DFT results

formula; space group; system; theory; result; observed
RbSrCO3F; P-6m2; +2% biaxial strain in the (10-10) plane, other dimensions held; M06-SX; calculated E_g 6.06 eV; -
O4 Sr1 Y2; #63; -; PET-OMAD-S+D3(BJ) (machine-learned potential); atomic volume 14.2 Å³ per atom; O4 Sr1 Y2 (Pnma): volume = 14.58 Å³/atom (diffraction)